Simulation summary

barium aluminum hafnium oxide BaAl2HfO6 in #123; GGA-PBE (remark: without LO-TO splitting); top zone-centre optical mode: 847 cm⁻¹
niobium arsenide NbAs in #109, on the lattice of NbP; GGA-PBE (remark: without LO-TO splitting); top zone-centre optical mode: 303 cm⁻¹ [experimental value: unstrained NbAs (non-centrosymmetric body-centred tetragonal (NbAs type), I41md): highest zone-centre phonon = 268.2 cm⁻¹ (single crystal, 300 K, polarized micro-Raman)]
intermetallic AuAg7 in #25; MACE-MPA-0 (machine-learned potential) (remark: without LO-TO splitting); top zone-centre optical mode: 145 cm⁻¹
zirconium selenide ZrSe2 in #164, on the lattice of PtSe2; r2SCAN+rVV10 (remark: doubtful: it relaxed to a cell whose proportions differ from the given one's by over 8%; without LO-TO splitting); top zone-centre optical mode: 269 cm⁻¹
Pd in #227; CHGNet 0.3.0 (machine-learned potential) (remark: without LO-TO splitting); top zone-centre optical mode: 320 cm⁻¹
SnGe2O3 in I4/mmm; GGA-PBEsol (remark: without LO-TO splitting); top zone-centre optical mode: 546 cm⁻¹
Ga2SeS, sheet; r²SCAN (remark: without LO-TO splitting); top zone-centre optical mode: 351 cm⁻¹
B2 ScAl in Pm-3m; GGA-PBE (remark: without LO-TO splitting); top zone-centre optical mode: 283 cm⁻¹
intermetallic RuNi2Cu in #160; MACE-MPA-0 (machine-learned potential) (remark: without LO-TO splitting); top zone-centre optical mode: 253 cm⁻¹
SiGe in P-6m2, +1.6% biaxial strain in the (0001) plane; r²SCAN (remark: without LO-TO splitting); top zone-centre optical mode: 466 cm⁻¹ [experimental value: Si0.5Ge0.5 (diamond-type random alloy, Fd-3m): highest zone-centre phonon = 490 cm⁻¹ (film, 300 K, Raman scattering)]
intermetallic VW3 in #65, +2.4% biaxial strain in the (010) plane; PET-OMAD-S (machine-learned potential) (remark: without LO-TO splitting); top zone-centre optical mode: 255 cm⁻¹
AlB2-type ScB2, -1.5% uniaxial strain along [1-100], other dimensions held; MACE-MPA-0 (machine-learned potential) (remark: without LO-TO splitting); top zone-centre optical mode: 770 cm⁻¹
intermetallic TaNi2 in #139, +2.25% biaxial strain in the (100) plane; EAM (force field) (remark: without LO-TO splitting); top zone-centre optical mode: 260 cm⁻¹
cristobalite-like BAsO4; GGA-PBE (remark: without LO-TO splitting); top zone-centre optical mode: 926 cm⁻¹
indium telluride InTe in #225, at 0.5 GPa; PET-OMat-S (machine-learned potential) (remark: without LO-TO splitting); top zone-centre optical mode: 70 cm⁻¹
CdZnO2 in P3m1, -1% biaxial strain in the (0001) plane; GGA-PBE (remark: without LO-TO splitting); top zone-centre optical mode: 517 cm⁻¹
breithauptite (NiSb); MACE-MPA-0 (machine-learned potential) (remark: without LO-TO splitting); top zone-centre optical mode: 245 cm⁻¹
VGeSi in #107; PET-OMat-S (machine-learned potential) (remark: without LO-TO splitting); top zone-centre optical mode: 310 cm⁻¹
yttrium scandium indium nitride YSc2InN4 in #139, +4.5% shear strain between [110] and [001]; r²SCAN (remark: without LO-TO splitting); top zone-centre optical mode: 541 cm⁻¹
lead silicide PbSi11 in #156; GFN1-xTB (tight binding) (remark: without LO-TO splitting); top zone-centre optical mode: 453 cm⁻¹
TiS in P63/mmc, +0.75% biaxial strain in the (0001) plane; DFT-LDA (remark: without LO-TO splitting); top zone-centre optical mode: 371 cm⁻¹
strontium aluminum bismuth oxide Sr2AlBiO6 in #123; GGA-PBEsol (remark: without LO-TO splitting); top zone-centre optical mode: 785 cm⁻¹
copper gallium tungsten oxide CuGaW2O8 in #3; GGA-PBEsol (remark: without LO-TO splitting); top zone-centre optical mode: 851 cm⁻¹
Zn2SSe in #115, at 3 GPa; GGA-PBE (remark: without LO-TO splitting); top zone-centre optical mode: 288 cm⁻¹
intermetallic IrPt in #123; MACE-MPA-0 (machine-learned potential) (remark: without LO-TO splitting); top zone-centre optical mode: 170 cm⁻¹
InGa3TeSe3 in P3m1, +3% uniaxial strain along [11-20], other dimensions held; PBE+D3(BJ) (remark: without LO-TO splitting); top zone-centre optical mode: 281 cm⁻¹
NaCl-type InAs, +1.6% biaxial strain in the (111) plane; SevenNet-l3i5 (machine-learned potential) (remark: without LO-TO splitting); top zone-centre optical mode: 48 cm⁻¹ [experimental value: unstrained InAs (F-43m): highest zone-centre phonon = 217 cm⁻¹ (at room temperature, by Raman scattering)]
MgScSe2I in #119; GGA-PBEsol (remark: without LO-TO splitting); top zone-centre optical mode: 295 cm⁻¹
zirconium hafnium oxide ZrHfO4 in #119, -1.5% biaxial strain in the (001) plane; GGA-PBEsol (remark: without LO-TO splitting); top zone-centre optical mode: 673 cm⁻¹
CoTe in P63/mmc; GGA-PBEsol (remark: without LO-TO splitting); top zone-centre optical mode: 243 cm⁻¹
Sn3Si2C in I-4m2; DFT-LDA (remark: without LO-TO splitting); top zone-centre optical mode: 470 cm⁻¹
CdPbO2 in P4mm; MACE-MPA-0+D3(BJ) (machine-learned potential) (remark: without LO-TO splitting); top zone-centre optical mode: 453 cm⁻¹